Relaxed structures from a DFT study of Li on Ti's site in SrTiO3 (Pm-3m)

They can include metastable forms and reference structures, such as a clean host or a free molecule. Learned potentials proposed many of the starting structures, and made any amorphous part.

A periodic cell (LiO36Sr12Ti11, charge -3), relaxed in r2SCAN with forces of up to 0.19 eV/Å left:
60
Lattice="3.9067 7.8133 3.9067 3.9067 3.9067 -7.8133 -3.9067 7.8133 -3.9067" pbc="T T T"
Sr 0.062 11.768 -11.647
O -0.015 9.927 -9.737
Sr 0.07 11.758 -7.873
Sr 0.003 7.817 -7.815
O 1.968 9.912 -7.803
O 1.929 13.506 -7.723
O 2.123 7.83 -6.015
O 2.13 15.626 -6.016
O 3.815 5.694 -5.864
O 0.006 9.579 -5.903
Ti 1.978 9.774 -5.861
O 3.895 10.003 -5.867
O 3.903 13.474 -5.871
Ti 1.965 13.658 -5.911
Ti 2.009 5.863 -5.839
O -0.028 6.07 -5.826
Ti 5.878 9.742 -5.833
Ti -1.929 9.791 -5.81
O 5.688 7.933 -5.705
O 1.741 11.708 -5.669
O 5.658 15.592 -5.721
O -1.918 9.939 -4.001
Sr -0.006 3.909 -3.883
O 1.93 6.042 -3.896
Sr 3.947 7.755 -3.927
Sr -0.024 7.876 -3.87
O 1.967 9.586 -3.927
O 5.9 9.981 -3.908
Sr 3.93 11.718 -3.917
O 5.818 13.52 -3.906
O 1.978 13.844 -3.884
O 1.919 17.412 -3.935
Sr -0.039 11.695 -3.838
O 2.158 3.914 -2.157
O -1.785 7.7 -2.114
O 2.161 11.721 -2.121
O 0.006 5.627 -1.951
Ti -1.942 5.887 -1.967
O 3.935 9.56 -2.003
Li -1.948 9.767 -1.952
Ti 1.917 9.779 -1.96
O 0.103 9.936 -1.952
O 0.006 13.517 -1.985
Ti 1.985 13.692 -1.969
O -0.003 2.152 -1.937
Ti 1.963 5.863 -1.94
O 3.892 6.044 -1.918
Ti 5.847 9.764 -1.928
O 1.784 7.796 -1.807
O 5.648 11.724 -1.796
O 1.768 15.629 -1.807
Sr -0.049 7.863 -0.058
Sr -0.031 11.675 -0.054
O 1.938 5.712 -0.018
Sr 3.924 7.817 -0.001
O 2.001 9.922 -0.009
O 1.917 13.468 -0.011
Sr 0.071 3.863 0.066
O 2.137 7.855 1.791
Ti 1.974 9.77 1.961

A periodic cell (LiO36Sr12Ti11, charge -1), relaxed in r2SCAN with forces of up to 0.14 eV/Å left:
60
Lattice="3.9067 7.8133 3.9067 3.9067 3.9067 -7.8133 -3.9067 7.8133 -3.9067" pbc="T T T"
Ti 1.884 9.694 -9.789
O 0.637 12.654 -9.799
O 1.865 7.827 -9.674
O 0 9.855 -9.707
Sr 3.833 11.778 -7.862
O 2.052 9.836 -7.826
Sr 3.798 15.572 -7.843
O 2.055 5.807 -7.741
Sr -0.021 11.659 -7.73
O 1.989 13.664 -7.684
O 0.049 9.569 -5.954
O 2.305 7.782 -5.918
Ti 1.959 9.744 -5.876
Ti 5.767 9.702 -5.882
Ti 5.846 13.617 -5.867
Ti 1.917 13.661 -5.897
O 2.074 15.643 -5.861
Ti 1.787 5.89 -5.833
O 5.588 7.907 -5.808
Ti -1.997 9.759 -5.812
O 3.899 10.045 -5.828
O 1.789 11.707 -5.762
O 3.948 13.547 -5.795
O 0.021 6.134 -5.732
O 2.2 5.936 -3.957
O -1.837 9.919 -4.025
Sr 3.935 7.826 -3.865
O 1.946 9.686 -3.922
O 5.903 9.846 -3.91
Sr -0.057 11.705 -3.92
Sr 3.88 11.707 -3.923
Sr 3.836 15.632 -3.947
Sr -0.133 7.964 -3.825
O 2.056 13.736 -3.846
O 2.008 3.969 -2.065
O -0.034 5.926 -2.111
Ti 1.939 5.896 -1.97
O -2.033 7.891 -2.04
O 3.94 9.645 -1.98
Ti 1.903 9.798 -1.967
Li -1.821 9.938 -1.955
O 2.192 11.749 -2.012
O -0.017 13.497 -2.037
Ti 1.86 13.657 -1.979
O 0.006 2.103 -1.945
O 1.873 7.842 -1.899
Ti 5.818 9.784 -1.931
O 0.103 9.956 -1.934
O 5.698 11.774 -1.88
O 1.783 15.626 -1.896
O 3.897 5.985 -1.818
Sr 0.04 3.878 -0.039
O 1.836 5.831 -0.035
Sr 3.89 7.839 -0.022
O 5.839 9.743 -0.02
O 1.99 9.858 0.024
Sr 3.866 11.699 0.018
O 1.846 13.579 -0.008
O 2.126 7.852 1.881
Sr 3.843 7.715 3.816

A periodic cell (LiO36Sr12Ti11, charge +1, atomic moments summing to 1.7 μB), relaxed in r2SCAN with forces of up to 0.13 eV/Å left:
60
Lattice="3.9067 7.8133 3.9067 3.9067 3.9067 -7.8133 -3.9067 7.8133 -3.9067" pbc="T T T"
Ti 1.931 9.616 -9.787
O 0.037 9.752 -9.776
O 1.319 12.078 -9.751
O 1.985 9.873 -7.855
Sr 3.827 15.551 -7.863
O 2.071 5.862 -7.773
O -1.916 9.793 -7.844
Sr 3.898 11.756 -7.806
O 1.999 13.69 -7.706
Sr -0.051 11.671 -7.643
O 1.992 3.944 -5.862
O 4.27 5.222 -5.861
Ti 1.811 5.859 -5.86
O 2.193 7.772 -5.895
O 5.742 7.877 -5.855
O 0.051 9.688 -5.9
Ti 5.794 9.693 -5.87
Ti 1.97 9.758 -5.871
O 3.905 9.885 -5.869
Ti 5.847 13.59 -5.865
Ti 1.927 13.663 -5.891
O 0.027 5.929 -5.827
Ti -1.994 9.741 -5.81
O 1.936 11.713 -5.806
O -0.001 13.649 -5.788
O 3.95 13.692 -5.778
O 1.957 15.637 -5.822
O -1.899 9.817 -3.998
O 2.075 5.895 -3.943
O -1.962 5.97 -3.881
Sr 3.94 7.818 -3.875
Sr -0.039 7.899 -3.902
O 1.985 9.745 -3.924
O 5.872 9.782 -3.914
Sr -0.046 11.682 -3.887
Sr 3.861 11.689 -3.925
O 1.997 13.666 -3.851
Sr 3.842 15.63 -3.916
O 1.9 3.95 -2.001
Ti 1.935 5.9 -1.954
O -0.038 6.091 -2.01
O 2.074 7.822 -1.951
O 0.098 9.694 -1.953
Ti 1.914 9.758 -1.956
O 3.956 9.81 -1.955
Li -1.727 9.974 -1.962
O -0.013 13.634 -1.98
Ti 1.864 13.661 -1.98
O 1.928 15.625 -1.988
O -1.875 3.925 -1.947
Ti 5.845 9.779 -1.938
O 1.996 11.74 -1.909
Sr 0.067 3.865 -0.011
O 1.903 5.867 -0.027
Sr 3.898 7.81 -0.019
O 1.965 9.78 0.022
Sr 3.907 11.662 -0.004
O 1.985 7.831 1.938
O 3.915 9.769 1.926
Sr 3.839 7.735 3.763

A periodic cell (LiO36Sr12Ti11, atomic moments summing to 0.9 μB), relaxed in r2SCAN with forces of up to 0.30 eV/Å left:
60
Lattice="3.9067 7.8133 3.9067 3.9067 3.9067 -7.8133 -3.9067 7.8133 -3.9067" pbc="T T T"
O 0.88 12.586 -9.878
Ti 1.881 9.625 -9.801
O 0.011 9.875 -9.769
O 1.966 11.8 -9.707
O 2.113 5.816 -7.753
O -1.925 9.761 -7.822
O 1.971 9.849 -7.846
Sr 3.882 11.775 -7.817
Sr 3.797 15.573 -7.837
Sr -0.077 11.64 -7.697
O 1.959 13.669 -7.709
Ti 1.78 5.899 -5.853
O 2.249 7.789 -5.921
O 0.017 9.595 -5.873
Ti 5.743 9.688 -5.88
Ti 1.944 9.772 -5.87
O 3.876 10.029 -5.884
Ti 5.829 13.604 -5.871
Ti 1.901 13.67 -5.911
O 2.065 15.647 -5.857
O 1.886 3.968 -5.811
O 0.007 6.083 -5.808
O 5.552 7.899 -5.825
Ti -2.031 9.737 -5.798
O 1.771 11.711 -5.788
O 3.926 13.55 -5.768
O 5.747 15.617 -5.799
O 2.157 5.91 -3.967
O -1.972 9.832 -3.973
Sr -0.082 7.919 -3.854
O 1.997 9.711 -3.923
O 5.829 9.835 -3.912
Sr -0.084 11.691 -3.914
Sr 3.851 11.699 -3.92
Sr 3.81 15.639 -3.932
Sr 3.912 7.842 -3.846
O 1.97 13.71 -3.85
O -0.035 5.879 -2.056
O -0.019 2.087 -2.012
O 2.015 3.947 -2.015
Ti 1.928 5.888 -1.956
Ti 1.894 9.792 -1.96
O 0.099 9.946 -1.985
O 2.158 11.756 -1.959
O -0.038 13.498 -1.968
Ti 1.841 13.649 -1.992
O 3.886 5.979 -1.871
O 1.866 7.837 -1.929
O 3.943 9.691 -1.92
Ti 5.827 9.78 -1.929
Li -1.757 10.037 -1.914
O 1.778 15.619 -1.935
Sr 0.027 3.898 -0.061
O 1.886 5.844 -0.031
Sr 3.883 7.827 -0.03
O 1.919 9.834 0.019
Sr 3.889 11.688 0.006
O 1.906 13.684 0.014
O 2.085 7.841 1.882
Sr 3.786 7.675 3.758

A periodic cell (LiO36Sr12Ti11, charge -1), relaxed in r2SCAN with forces of up to 0.19 eV/Å left:
60
Lattice="3.9067 7.8133 3.9067 3.9067 3.9067 -7.8133 -3.9067 7.8133 -3.9067" pbc="T T T"
O 0.01 9.84 -9.763
O 1.98 9.828 -7.775
Sr 0.088 11.6 -7.682
O 1.829 13.555 -7.743
O 2.056 15.635 -5.976
O 2.375 7.816 -5.946
Ti 5.797 9.715 -5.859
O 3.911 10.07 -5.864
O 3.895 13.547 -5.912
Ti 1.934 13.628 -5.93
O 3.285 4.78 -5.822
O -0.001 6.113 -5.809
Ti 1.813 6.081 -5.849
O 5.619 7.905 -5.764
O 0.055 9.564 -5.834
Ti -1.972 9.755 -5.794
Ti 1.987 9.795 -5.834
O 5.77 15.619 -5.784
O 1.988 4.016 -5.736
O 1.779 11.707 -5.681
O -2.022 9.866 -3.969
Sr 3.883 15.655 -3.98
Sr -0.031 3.92 -3.874
O 1.976 6.087 -3.91
O 2.038 9.62 -3.911
O 5.893 9.915 -3.904
Sr -0.1 11.687 -3.858
Sr 3.924 11.741 -3.946
O 5.809 13.671 -3.884
O 2.02 13.818 -3.893
O 2.008 17.5 -3.933
Sr 3.95 7.831 -3.842
Sr -0.098 7.917 -3.794
O 2.118 3.933 -2.068
O 2.147 11.771 -2.092
O 0.012 2.114 -2.002
O 0.037 5.747 -1.986
Ti -1.962 5.928 -1.988
Ti 1.971 5.882 -1.963
O -1.829 7.738 -2.019
Ti 1.927 9.797 -1.958
O 0.113 9.942 -1.974
O 0 13.537 -1.997
Ti 1.9 13.665 -2.013
O 3.904 6 -1.866
Ti 5.895 9.673 -1.94
Li -1.82 9.776 -1.939
O 4.008 9.826 -1.941
O 1.813 15.637 -1.893
O 1.927 7.859 -1.818
Sr 0.044 3.946 -0.097
Sr -0.025 7.865 -0.078
Sr -0.032 11.676 -0.053
Sr 0.037 15.554 -0.127
O 1.914 5.798 -0.01
Sr 3.894 7.83 0.018
O 1.984 9.921 -0.012
O 1.935 13.57 -0.026
O 2.127 7.879 1.872
Ti 1.951 9.783 1.942

A periodic cell (LiO36Sr12Ti11, charge +1), relaxed in r2SCAN with forces of up to 0.20 eV/Å left:
60
Lattice="3.9067 7.8133 3.9067 3.9067 3.9067 -7.8133 -3.9067 7.8133 -3.9067" pbc="T T T"
Sr 0.011 11.727 -11.696
Ti 1.894 9.696 -9.741
O 0.009 9.845 -9.74
O 1.983 11.763 -9.715
O 0.828 12.695 -9.508
O 2.043 9.678 -7.839
O 2.083 5.852 -7.738
Sr -0.162 11.537 -7.705
O 1.955 14.687 -7.232
O 1.819 11.722 -6.099
O 5.588 7.903 -5.957
O 0.025 9.591 -5.962
O 2.069 15.529 -5.982
O 2.22 7.787 -5.872
Ti 1.938 9.709 -5.882
Ti 5.776 9.689 -5.862
Ti 5.835 13.582 -5.862
O 5.77 15.617 -5.884
Ti 1.777 5.905 -5.828
O 0.013 6.078 -5.769
Ti -2.024 9.718 -5.835
O 3.875 9.997 -5.789
O 3.922 13.498 -5.832
Ti 1.891 13.494 -5.686
O 0 13.684 -5.688
O 2.208 5.861 -3.984
O -1.909 9.769 -4.039
O 1.866 9.858 -3.955
O 1.938 17.406 -4.019
Sr 3.784 7.927 -3.91
O 5.937 9.777 -3.923
Sr -0.151 11.646 -3.873
Sr 3.905 11.672 -3.885
O 2.072 13.602 -3.869
Sr 3.878 15.611 -3.94
Sr -0.133 7.923 -3.818
O -0.025 5.895 -2.105
O 1.9 7.83 -2.054
Li -1.793 9.997 -2.143
O -0.01 13.497 -2.065
O -0.002 2.051 -1.991
O 1.956 3.918 -2.038
Ti 1.93 5.883 -1.964
O 3.94 9.679 -2.043
Ti 5.802 9.871 -1.993
O 1.79 15.586 -1.997
Ti 1.875 9.8 -1.945
O 0.068 9.923 -1.854
O 2.151 11.741 -1.913
O 5.753 11.748 -1.934
Ti 1.844 13.675 -1.907
Sr 0.014 3.889 -0.077
O 1.821 5.932 -0.06
Sr 0.123 11.766 -0.055
Sr -0.004 7.798 -0.031
Sr 3.83 7.827 0
O 2.007 9.735 0.005
Sr 3.851 11.686 0.045
O 1.879 13.69 -0.016
O 2.115 7.829 1.963

A periodic cell (LiO36Sr12Ti11, charge +1), relaxed in r2SCAN with forces of up to 0.20 eV/Å left:
60
Lattice="3.9067 7.8133 3.9067 3.9067 3.9067 -7.8133 -3.9067 7.8133 -3.9067" pbc="T T T"
Ti 1.904 9.739 -9.752
O 1.926 7.856 -9.689
O -0.002 9.82 -9.735
O 0.747 12.737 -9.645
Sr -0.002 7.861 -7.843
O 2.04 9.818 -7.829
Sr -0.198 11.548 -7.788
O 2.041 5.819 -7.736
O 1.886 12.539 -7.126
O 2.018 15.614 -6.173
O 0.04 9.607 -5.98
O 2.252 7.792 -5.921
Ti 1.962 9.65 -5.903
Ti 5.837 13.657 -5.869
O 1.822 3.951 -5.767
Ti 1.776 5.873 -5.829
Ti 5.779 9.708 -5.843
Ti -2.001 9.758 -5.823
O 3.884 9.987 -5.825
O 1.823 11.779 -5.834
O 3.92 13.685 -5.844
O 0.015 6.099 -5.746
O 5.648 7.903 -5.701
Ti 1.922 13.854 -5.693
O 2.218 5.941 -3.978
O 1.882 9.837 -3.976
O -1.847 9.96 -4.041
O 1.909 17.425 -3.984
Sr 3.848 7.899 -3.867
O 5.91 9.957 -3.929
Sr -0.076 11.741 -3.904
Sr 3.902 11.725 -3.941
Sr 7.774 11.723 -3.926
O 2.058 13.841 -3.871
Sr -0.125 7.976 -3.823
Li -1.783 10 -2.158
O 1.965 3.97 -2.104
O -0.02 5.963 -2.106
O -2.018 7.891 -2.08
Ti 1.951 5.899 -1.988
O 1.908 7.872 -1.986
O 3.929 9.701 -2.038
Ti 1.877 9.843 -1.962
Ti 5.791 9.826 -1.975
O 2.132 11.788 -2.048
O -0.011 13.569 -2.047
O 0.003 2.066 -1.949
Ti 1.852 13.705 -1.898
O 3.917 6.022 -1.808
O 0.071 9.931 -1.836
O 1.817 15.636 -1.85
Sr 0.055 3.89 -0.057
Sr 0.115 7.788 -0.087
O 1.86 5.816 -0.045
Sr 3.829 7.894 0.039
O 2.026 9.88 0.002
Sr 3.843 11.725 0.036
Sr 0.002 11.761 -0.038
O 1.863 13.581 -0.019
O 2.034 7.887 1.865

A periodic cell (LiO78Sr26Ti25, charge -3), relaxed in r2SCAN:
130
Lattice="11.72 3.9067 0 0 11.72 -3.9067 3.9067 0 11.72" pbc="T T T"
O 2.072 11.619 -2.066
O 9.902 11.701 -2.066
O 3.917 9.584 -1.972
Ti 1.942 9.82 -1.964
Ti 5.846 9.762 -1.953
O 7.851 13.518 -1.985
Ti 9.742 13.668 -1.956
O 1.804 7.768 -1.865
Ti 9.768 9.755 -1.946
O 7.814 9.875 -1.935
O 11.716 13.769 -1.94
O 5.751 11.69 -1.841
O 1.973 2.044 -0.093
Sr 3.839 11.775 -0.06
Sr 7.821 3.898 -0.004
O 9.707 5.742 0.005
O 1.927 5.763 -0.01
O 5.856 5.987 -0.008
Sr 3.893 7.804 0.001
Sr 7.807 7.803 0.012
O 5.842 9.627 -0.01
O 1.967 9.857 0.005
O 9.771 9.899 0.005
Sr 7.809 11.725 -0.015
Sr 11.722 11.724 -0.005
O 9.758 13.541 0.001
Sr 0.05 0.058 0.052
Sr 3.844 3.862 0.063
Sr 11.775 7.753 0.055
O 6.001 3.912 1.82
O 9.863 7.838 1.837
O 6.002 11.722 1.813
O 11.62 5.748 1.945
O 3.899 5.759 1.934
Ti 9.814 5.848 1.939
O 2.09 7.854 1.859
Ti 1.956 9.742 1.944
O 7.8 9.651 1.93
Ti 5.849 9.773 1.943
O 11.718 13.538 1.944
Ti 9.768 13.676 1.945
Li 1.948 1.951 1.951
Ti 5.801 1.961 1.963
O 3.995 2.059 1.957
Ti 1.954 5.802 1.961
Ti 5.873 5.859 1.954
O 7.764 6.009 1.978
Ti 9.77 9.766 1.95
O 3.905 9.939 1.958
O 11.697 9.943 1.967
O 9.613 3.896 2.081
O 1.822 4.002 2.059
O 5.711 7.826 2.06
O 9.616 11.734 2.077
Sr 3.846 3.842 3.85
Sr 11.772 3.945 3.84
O 5.907 2.065 3.897
Sr 7.795 3.911 3.907
O 5.807 5.736 3.9
O 9.743 5.991 3.921
Sr 11.762 7.745 3.858
Sr 3.9 7.8 3.899
Sr 7.821 7.816 3.888
O 9.746 9.648 3.907
O 5.87 9.874 3.888
O 13.677 9.913 3.927
Sr 3.904 11.727 3.901
Sr 7.8 11.719 3.909
Sr 11.73 11.718 3.901
O 13.666 13.564 3.916
O 9.796 13.808 3.9
O 1.92 1.857 3.995
O 9.912 3.911 5.721
O 6.001 7.802 5.719
O 9.916 11.714 5.729
O 7.794 5.705 5.849
Ti 13.664 5.835 5.802
O 13.811 7.832 5.781
O 3.907 9.599 5.83
O 11.71 9.617 5.849
O 3.909 1.812 5.853
Ti 5.853 1.95 5.876
O 7.82 2.114 5.871
Ti 5.847 5.855 5.855
Ti 9.761 5.858 5.85
O 3.893 6.021 5.884
O 11.693 6.015 5.902
Ti 5.855 9.771 5.858
Ti 9.762 9.764 5.859
Ti 13.669 9.756 5.858
O 7.81 9.909 5.865
O 5.709 11.694 5.933
Ti 9.763 13.67 5.866
Ti 13.677 13.674 5.862
O 11.726 13.822 5.865
O 5.701 3.907 5.951
O 13.525 3.909 5.995
O 9.605 7.812 5.985
O 13.519 11.725 5.996
O 5.852 1.827 7.77
Sr 3.899 3.894 7.813
Sr 7.806 3.901 7.819
Sr 11.718 3.906 7.803
O 9.726 5.718 7.813
O 5.854 5.963 7.799
Sr 3.903 7.821 7.818
Sr 7.795 7.809 7.815
Sr 11.723 7.809 7.806
O 5.845 9.614 7.788
O 13.651 9.652 7.826
O 9.774 9.88 7.808
Sr 11.701 11.71 7.829
O 9.78 13.536 7.793
O 13.713 13.79 7.815
O 13.669 5.98 7.852
Sr 7.76 11.782 7.856
O 5.995 3.899 9.627
O 9.903 7.793 9.637
O 7.828 1.793 9.719
O 13.82 3.901 9.669
O 11.701 5.693 9.75
Ti 13.671 5.859 9.746
Ti 5.859 1.971 9.82
O 3.893 2.088 9.768
O 3.895 5.682 9.757
Ti 5.849 5.88 9.773
Ti 9.757 5.853 9.771
O 7.802 5.989 9.771
O 9.609 3.896 9.899
O 13.519 7.805 9.902

A periodic cell (LiO78Sr26Ti25, charge -1), relaxed in r2SCAN:
130
Lattice="11.72 3.9067 0 0 11.72 -3.9067 3.9067 0 11.72" pbc="T T T"
O 3.848 9.888 -1.996
O 1.829 11.806 -1.996
O 7.861 13.552 -1.983
O 1.91 7.834 -1.914
Ti 1.886 9.71 -1.943
Ti 5.833 9.803 -1.947
O 7.806 9.812 -1.891
Ti 9.765 9.764 -1.945
O 5.836 11.725 -1.915
O 9.853 11.7 -1.945
Ti 9.729 13.68 -1.938
O 11.718 13.717 -1.906
O 2.041 2.062 -0.109
Sr 3.858 3.853 0.029
Sr 7.796 3.868 -0.021
O 1.898 5.847 -0.011
O 5.887 5.908 0.019
Sr 3.885 7.81 -0.001
Sr 7.766 7.835 -0.048
Sr 11.752 7.766 -0.021
O 5.81 9.719 -0.002
O 1.993 9.823 0.011
O 9.831 9.774 0.024
Sr 7.812 11.721 -0.006
Sr 11.698 11.7 0.01
Sr 3.836 11.782 -0.032
O 9.757 13.641 0.022
O 9.913 5.811 0.091
O 6.075 3.937 1.918
O 12.32 4.853 1.938
O 3.902 5.681 1.923
O 2.152 7.845 1.929
O 7.841 9.533 1.907
O 6.051 11.701 1.902
O 11.734 13.515 1.936
Ti 5.822 1.975 1.986
Li 2.086 2.099 1.962
O 4.016 2.084 1.985
O 9.603 3.918 2.011
O 1.714 3.994 1.996
Ti 1.882 5.789 1.966
Ti 5.761 5.85 1.965
Ti 9.608 5.849 1.966
O 7.834 6.089 1.994
O 5.68 7.806 1.992
O 10.101 7.756 1.96
Ti 1.958 9.717 1.962
Ti 9.767 9.729 1.965
Ti 5.84 9.761 1.955
O 3.929 9.94 2.001
O 11.712 10.011 2.013
O 9.594 11.7 1.993
Ti 9.753 13.637 1.978
O 5.927 1.998 3.919
Sr 3.841 3.844 3.908
Sr 7.783 3.861 3.949
O 5.82 5.825 3.901
O 2.002 5.915 3.937
O 9.955 5.86 3.878
Sr 3.887 7.801 3.931
O 9.724 9.717 3.917
O 5.924 9.795 3.898
Sr 3.893 11.72 3.914
Sr 7.805 11.711 3.931
Sr 11.713 11.716 3.936
O 13.65 13.622 3.928
O 9.836 13.691 3.911
O 1.968 1.984 4.033
Sr 11.709 3.826 4.006
Sr 7.784 7.84 3.957
Sr 11.757 7.782 3.956
O 7.836 5.755 5.771
Ti 13.661 5.824 5.819
O 5.967 7.814 5.807
O 3.915 9.68 5.811
O 11.723 9.66 5.837
O 9.867 11.71 5.834
O 3.934 1.819 5.893
Ti 5.858 1.928 5.902
O 7.838 2.09 5.895
O 5.756 3.915 5.901
O 9.888 3.903 5.869
Ti 5.853 5.842 5.866
Ti 9.782 5.845 5.873
O 3.918 5.977 5.927
O 9.663 7.804 5.894
O 13.797 7.837 5.908
Ti 5.859 9.749 5.869
Ti 13.673 9.742 5.874
Ti 9.759 9.764 5.875
O 7.819 9.852 5.915
O 5.798 11.705 5.876
O 13.587 11.72 5.934
Ti 13.654 13.647 5.863
Ti 9.756 13.661 5.878
O 11.735 13.748 5.897
O 13.55 3.902 5.956
O 11.715 5.981 5.97
Sr 3.879 11.643 7.716
O 5.88 1.904 7.78
Sr 3.904 3.88 7.814
Sr 7.821 3.89 7.816
Sr 11.72 3.9 7.833
O 9.723 5.834 7.833
O 5.944 5.941 7.801
Sr 3.882 7.796 7.823
Sr 7.815 7.82 7.822
Sr 11.719 7.816 7.834
O 5.812 9.72 7.809
O 13.626 9.745 7.846
O 9.804 9.793 7.823
Sr 11.709 11.718 7.837
O 9.771 13.648 7.802
O 13.732 13.694 7.829
O 13.685 5.907 7.889
Sr 7.741 11.802 7.866
O 7.85 1.877 9.695
O 5.937 3.928 9.658
O 3.92 5.792 9.71
Ti 13.681 5.86 9.746
O 9.755 7.834 9.737
Ti 5.855 1.932 9.825
O 3.915 2.021 9.753
O 9.706 3.914 9.801
O 13.726 3.906 9.764
Ti 5.86 5.815 9.766
O 11.717 5.825 9.825
O 7.809 5.92 9.834
Ti 9.744 5.857 9.788
O 13.614 7.811 9.855

A periodic cell (LiO78Sr26Ti25, charge +1), relaxed in r2SCAN:
130
Lattice="11.72 3.9067 0 0 11.72 -3.9067 3.9067 0 11.72" pbc="T T T"
Sr 0.052 11.71 -3.86
O 1.919 7.816 -2.056
O 9.852 11.679 -2.051
O 7.869 13.586 -2.055
O 3.874 9.837 -2.019
Ti 5.847 9.786 -1.974
O 7.823 9.801 -1.96
Ti 9.771 9.755 -1.998
O 5.846 11.72 -2.002
Ti 9.731 13.663 -1.981
Ti 1.909 9.691 -1.932
O 1.96 11.783 -1.865
O 11.737 13.723 -1.92
O 2.018 1.952 -0.13
Sr 7.77 7.844 -0.061
Sr 11.754 7.822 -0.065
Sr 3.869 3.863 -0.01
Sr 7.778 3.863 -0.012
O 5.922 5.841 -0.016
O 1.899 5.937 -0.04
Sr 3.893 7.786 -0.012
O 2.006 9.652 -0.016
O 5.825 9.775 -0.037
O 9.827 9.763 -0.042
Sr 3.929 11.688 -0.031
Sr 7.804 11.713 -0.036
Sr 11.696 11.684 -0.021
O 9.731 13.615 -0.022
O 9.949 5.832 0.052
Li 2.156 2.161 1.741
O 9.694 3.923 1.946
O 1.717 3.983 1.867
O 3.913 5.708 1.874
Ti 1.892 5.762 1.946
Ti 5.782 5.864 1.926
O 5.722 7.804 1.892
O 10.052 7.756 1.906
O 7.84 9.557 1.867
Ti 5.854 9.758 1.944
Ti 9.752 9.752 1.922
O 6.03 11.689 1.933
O 9.612 11.689 1.934
O 11.73 13.531 1.911
Ti 5.809 1.962 1.97
O 6.05 3.935 1.963
Ti 9.615 5.856 1.973
O 7.844 6.044 1.961
O 2.129 7.831 2.001
Ti 1.961 9.661 1.95
O 3.928 9.905 1.981
O 11.705 9.973 1.992
Ti 9.727 13.626 1.968
O 4.003 2.085 2.067
O 12.532 4.924 2.213
O 9.959 5.843 3.845
O 5.986 1.93 3.895
Sr 7.798 3.851 3.936
Sr 4.065 3.964 3.85
O 2.012 5.86 3.907
O 5.842 5.91 3.871
Sr 3.928 7.821 3.895
Sr 7.771 7.841 3.942
Sr 11.593 7.906 3.889
O 5.93 9.723 3.876
O 9.707 9.746 3.882
Sr 3.965 11.682 3.939
Sr 7.805 11.703 3.908
Sr 11.705 11.736 3.894
O 9.848 13.638 3.89
O 13.639 13.757 3.888
Sr 11.594 3.717 4.017
O 1.974 3.033 4.51
O 13.588 3.902 5.638
O 7.851 5.781 5.744
O 3.914 1.772 5.808
O 5.786 3.904 5.803
O 13.788 7.738 5.772
O 9.72 7.794 5.832
O 3.922 9.672 5.775
O 11.733 9.696 5.792
Ti 13.668 9.884 5.81
O 5.808 11.701 5.778
Ti 5.847 1.921 5.868
O 7.832 2.04 5.903
O 9.827 3.882 5.86
Ti 9.78 5.846 5.865
O 3.926 5.945 5.881
Ti 5.867 5.857 5.855
O 5.958 7.812 5.873
Ti 5.86 9.762 5.877
O 7.824 9.826 5.896
Ti 9.752 9.775 5.861
O 9.852 11.709 5.855
O 13.612 11.723 5.861
Ti 9.748 13.658 5.864
O 11.743 13.732 5.901
Ti 13.679 13.741 5.861
Ti 13.656 5.682 6.012
O 11.736 5.865 5.954
O 5.841 1.964 7.749
O 13.654 9.594 7.737
Sr 3.962 3.898 7.801
Sr 7.81 3.885 7.795
O 5.955 5.841 7.774
O 13.717 5.802 7.839
O 9.73 5.861 7.803
Sr 3.923 7.817 7.794
Sr 7.82 7.813 7.803
Sr 11.687 7.814 7.816
O 9.809 9.736 7.793
O 5.816 9.817 7.793
Sr 11.693 11.727 7.808
Sr 7.76 11.768 7.848
O 13.77 13.672 7.791
Sr 11.662 3.862 7.855
O 7.843 1.884 9.658
O 3.915 2.025 9.713
O 5.938 3.923 9.718
O 9.724 3.902 9.723
O 3.923 5.781 9.668
O 9.789 7.819 9.749
Ti 5.861 1.931 9.792
O 13.758 3.91 9.803
Ti 5.872 5.826 9.752
Ti 9.76 5.849 9.768
O 11.75 5.802 9.78
O 7.827 5.911 9.816
Ti 13.705 5.871 9.834
O 13.618 7.784 9.789
O 9.721 1.975 11.695
